Simulation summary

HSE06+D3(BJ) predicts that C7H5Br2NO2 in P-1 (uniaxial [010] strain of +2%, laterally clamped) has a calculated smallest direct gap of 3.765 eV and a hole mass (harmonic mean over directions) of 2.593 m_e. DFT (PBEsol) predicts that IrCuNi2Al4 in R-3m has a density of states within about 0.2 eV of the Fermi level of 0.304 states/eV per atom, a shear modulus (Hill average) of 82.40 GPa, a Young's modulus (Hill average) of 214.1 GPa, an elastic constant C11 of 312.3 GPa, an elastic constant C12 of 122.5 GPa and an elastic constant C13 of 95.73 GPa. MS-B86bl predicts that CoPdNi2Si4 in Pm ((001) plane strained biaxially by +3%) has a density of states within about 0.2 eV of the Fermi level of 0.279 states/eV per atom, an energy relative to the unstrained cell of 20.14 meV/atom and a mean in-plane stress, positive in tension of 8.207 GPa. DFT (PBEsol) predicts that Ti5Cu4Pt in P4/mmm has a volume of 14 Å³/atom. SevenNet-0 (machine-learned potential) predicts that CaGdPTe in R3m (remark: without LO-TO splitting) has a highest zone-center phonon of 234 cm-1. DFT (PBEsol) gives Hf3Zr2VN6 in P3m1 a formation energy of -1.7 eV/atom. BEEF-vdW gives NpO2F2 in R-3m (uniaxial [11-20] strain of +3%, laterally clamped) (remark: without LO-TO splitting) a highest zone-center phonon of 969 cm-1. DFT (PBEsol) gives V2CrMn in P4/mmm a volume of 12 Å³/atom. r2SCAN meta-GGA predicts that In5GaAlP7 in R3m ((0001) plane strained biaxially by +2.4%, remaining dimensions unchanged) has a mean distance to the nearest neighbour of 2.506 Å, a shortest distance from Al to its first shell of neighbours of 2.373 Å and a longest distance from Al to its first shell of neighbours of 2.510 Å. WC gives FePt2Pd in Pmmm (on the lattice of FePt2Ni) a density of states within about 0.2 eV of the Fermi level of 0.991 states/eV per atom, a mean Fermi velocity of 3.679 10⁵ m/s, a spin polarisation near the Fermi level of 9.63 % and a largest spin moment on one atom of 2.869 μB. r2SCAN meta-GGA gives Zr3InN2 in P6_3/mmc (8 GPa) a volume of 15 Å³/atom. PET-OMAD-S (machine-learned potential) gives TaTiSi3C5 in Cm (uniaxially strained by +1% along [001]) a volume of 12 Å³/atom. SevenNet-0 (machine-learned potential) gives Eu2PBr in R-3m a volume of 30 Å³/atom. In the lab, it shows a volume of 30.39 Å³/atom (diffraction). DFT (PBEsol) predicts that CoInRu4 in Pm has a volume of 14 Å³/atom. MACE-MPA-0 (machine-learned potential) predicts that Au4Cu3Zn in I4/mmm has a formation energy of -0.1 eV/atom. r2SCAN meta-GGA gives Hf5TaAg2 in P-4m2 (uniaxially strained by -1.2% along [001]) a volume of 20 Å³/atom.